Computed values

## Pt-Ir-Cu compound PtIr$_{2}$Cu$_{3}$ (P$\bar{6}$m2), +1.5% biaxial strain parallel to (0001)
MACE-MPA-0 (machine-learned potential) results
volume: 13.8 Å³/atom

## Ti-Hf-Al compound Ti$_{6}$HfAl (P$\bar{6}$m2)
hybrid DFT (HSE06) results
volume: 17.7 Å³/atom

## HfSbBi (P4/nmm)
DFT (PBEsol) results
volume: 25.2 Å³/atom

## Eu-Mg-In compound EuMg$_{6}$In$_{2}$ (P4/mmm)
PBEsol+U results
volume: 25.0 Å³/atom

## SrCaRh3Mg (R3m)
DFT (PBEsol) results
volume: 18.9 Å³/atom

## AsPO2F6 (P-1), at 8 GPa
PET-OMAD-S+D3(BJ) (machine-learned potential) results
volume: 10.5 Å³/atom

## CdI2-type SiS$_{2}$, 3 GPa
DFT (LDA) results
volume: 16.3 Å³/atom
observed: SiS2 (I-42d) at ambient pressure: volume 21.34 Å³/atom (diffraction)

## NiCo2SiGe (P-6m2)
DFT (PBEsol) results
volume: 11.9 Å³/atom

## Ca-Mn-Sn compound CaMn$_{2}$Sn$_{2}$ (I4/mmm)
DFT (LDA) results
volume: 20.6 Å³/atom

## palladium thallium chloride PdTl$_{2}$Cl$_{6}$ (Fm$\bar{3}$m)
DFT (PBEsol) results
volume: 25.0 Å³/atom

## VNi (P21/m), -0.8% uniaxial strain along [010]
r²SCAN+rVV10 results
volume: 11.5 Å³/atom

## barium magnesium telluride Ba$_{3}$MgTe$_{4}$ (Pm$\bar{3}$m)
DFT (r2SCAN) results
volume: 40.7 Å³/atom

## InB$_{3}$N$_{4}$ (P$\bar{4}$m2)
DFT (PBEsol) results
volume: 7.7 Å³/atom

## half-Heusler ZrRhSb
optB88-vdW results
volume: 21.1 Å³/atom

## Al2AsSb (P-4m2), -1.5% uniaxial strain along [110]
DFT (PBEsol) results
volume: 25.8 Å³/atom

## Hf$_{3}$VCN$_{2}$ (I4mm)
MACE-MPA-0 (machine-learned potential) results
volume: 12.6 Å³/atom

## Zr-Au-Sn compound ZrAuSn$_{2}$ (P4/mmm)
DFT (LDA) results
volume: 20.1 Å³/atom

## K$_{3}$TaSe$_{3}$S (Cm)
PET-OMAD-S (machine-learned potential) results
volume: 31.7 Å³/atom

## Sr2Ru4Si2AsP (Amm2)
AM05 results
volume: 17.7 Å³/atom

## Cs$_{4}$AuHCl$_{2}$ (P2/m)
DFT (PBEsol) results
volume: 40.3 Å³/atom

## Ti-Ru compound Ti$_{5}$Ru$_{3}$ (P4/mmm)
DFT (LDA) results
volume: 14.2 Å³/atom

## tantalum niobium carbide Ta$_{5}$NbC$_{3}$ (P3m1)
r²SCAN+D3(BJ)-ATM results
volume: 13.8 Å³/atom

## Fe-Pd compound Fe$_{4}$Pd$_{5}$ (I4/mmm)
hybrid DFT (HSE06) results
remark: doubtful: it relaxed to a cell whose proportions differ from the given one's by over 8%
volume: 14.3 Å³/atom

## Ti4CuAg (P4/mmm)
DFT (r2SCAN) results
volume: 16.1 Å³/atom

## AgCuHgGeS$_{4}$ (I$\bar{4}$)
PET-MAD-S 1.6 (machine-learned potential) results
volume: 21.5 Å³/atom

## B19 WIr (Pmma), -1.5% biaxial strain in the (100) plane
DFT (r2SCAN) results
volume: 14.6 Å³/atom
observed: unstrained WIr (Pmma): volume 14.78 Å³/atom (diffraction)

## gadolinium tin nitride GdSnN (P4/nmm), 2 GPa
MACE-MPA-0 (machine-learned potential) results
volume: 21.0 Å³/atom

## Li-Ti-Rh-Pb compound LiTiRhPb (F$\bar{4}$3m), 2.5 GPa
rev-vdW-DF2 results
volume: 15.8 Å³/atom

## nickel platinum selenide NiPt$_{2}$Se$_{6}$ (R$\bar{3}$)
r²SCAN+rVV10 results
volume: 19.9 Å³/atom

## copper selenide Cu$_{3}$Se$_{2}$ (R32)
hybrid DFT (HSE06) results
volume: 17.1 Å³/atom
observed: Cu3Se2 (P-421m): volume 17.54 Å³/atom (diffraction)

## Ca-Au-Bi compound Ca$_{2}$AuBi (Fm$\bar{3}$m), -1.5% biaxial strain parallel to (001)
r²SCANh results
volume: 26.6 Å³/atom

## cubic perovskite BaMoO$_{3}$, uniaxial strain ε = -3% along [111]
SG4 results
volume: 12.7 Å³/atom